DFT results

Calculations on rhombohedral Sr3Ca2As2Te2 [#166] with r2SCAN+rVV10 yield a net magnetic moment of 0.00 μB/atom. With DFT-r2SCAN, we obtain for Ba5Sc2Nb14O23F2 [I4/mmm] an elongation of the equilibrium shape of 1, a flatness of the equilibrium shape of 2.15, a share of the equilibrium shape on its main form of face of 51 %, a mean surface energy of the equilibrium shape of 0.96 J/m², a formation energy of a 5 nm particle of -2.658 eV per atom and a sphericity of the equilibrium shape of 0.76. With r2SCAN+D4, we obtain for triclinic V2W2MoO14 [#1] a volume of 13.7 Å³/atom. Calculations on tetragonal W2B [#140] with DFT-r2SCAN yield a density of 17.09 g/cm³, an energy above competing phases of -13 meV/atom, a cohesive energy of 7.64 eV/atom and a states at Fermi level of 0.54 per eV per atom. Experiment gives it a density of 17.14 g/cm³ (γ, tetragonal). Calculations on hexagonal ZrPtGa [#189] with DFT-r2SCAN yield a density of 11.20 g/cm³, an energy above competing phases of 9 meV/atom, a cohesive energy of 5.81 eV/atom and a states at Fermi level of 0.21 per eV per atom. With r2SCAN+rVV10, we obtain for TeO2 [P212121] a density of 5.84 g/cm³, an energy above competing phases of -59 meV/atom and a cohesive energy of 3.85 eV/atom. As measured, TeO2 (P41212) has a cohesive energy of 241.8 kcal/mol. As measured, TeO2 (α (paratellurite), P41212) has a density of 6 g/cm³ (single crystal). With DD-r2SCANH with spin-orbit coupling, we obtain for tetragonal Ag4SiO4 [#86] a theoretical band gap of 2.32 eV. Calculations on the (1 0 0) surface plane of monoclinic CuGe2P3 [#9] with DFT-r2SCAN (remark: may be polar) yield a surface energy of 0.97 J/m2. Calculations on orthorhombic LiZn2AlS4 [#31] with DFT-r2SCAN yield a theoretical band gap of 3.56 eV. Calculations on Sc6Ti21C26 [Fm-3m] with DFT-PBEsol yield a theoretical band gap of 0.00 eV. With r2SCAN+rVV10, we obtain for tetragonal CsNaHf2Ta32Bi4 [#99] a theoretical band gap of 0.00 eV. Calculations on the (0 0 1) surface plane of tetragonal V18PtSi18As17 [#99] (slab: large) with RPBE yield an adsorption energy of H by RPBE of -0.09 eV, an adsorption energy of OH by RPBE of 0.40 eV and an adsorption energy of H less that of OH by RPBE of -0.49 eV. With DFT-PBEsol, we obtain for Ni2Ge [P21/m] a net magnetic moment of 0.00 μB/atom. With DFT-r2SCAN, we obtain for monoclinic Ca2HfTiO6 [#14] a formation energy of -3.56 eV/atom. With DFT-HSE06, we obtain for GeNb2Te4 [C2/m] a theoretical band gap of 0.00 eV. With DFT-r2SCAN, we obtain for Hf7N8 [P-1] a volume of 12.2 Å³/atom. With DFT-HSE06, we obtain for Sr2SnO4 [P42/ncm] a theoretical band gap of 4.64 eV. Measurements on Sr2SnO4 (Cmce) find an optical gap of 4.6 eV (roughly, at an unstated temperature, by optical absorption). Calculations on rhombohedral YAuO2 [#166] with HSEsol yield a theoretical least direct gap of 3.44 eV, a density of 8.24 g/cm³ and an energy above competing phases of 67 meV/atom. Calculations on the (1 1 1) surface plane of thiospinel CuZr2S4 with DFT-r2SCAN yield a work function of 3.84 eV. Calculations on AuTaNb2O8 [C2/c] with DFT-r2SCAN yield a volume of 13.8 Å³/atom. With DFT-HSE06, we obtain for wurtzite MgTe [#186] a theoretical least direct gap of 3.38 eV. When it is measured, the band gap is 3.49 eV (β, wurtzite, direct). With r2SCAN+rVV10, we obtain for antifluorite Mg2Sn a net magnetic moment of 0.00 μB/atom. Calculations on tetragonal ordered In0.5Al0.5P [#115] with r2SCAN+rVV10 yield a density of 3.71 g/cm³, an energy above competing phases of 14 meV/atom and a cohesive energy of 3.90 eV/atom. Calculations on the (10-10) surface plane of rhombohedral Tl2(CN2)3 [#167] with DFT-r2SCAN yield a surface energy of 0.40 J/m2.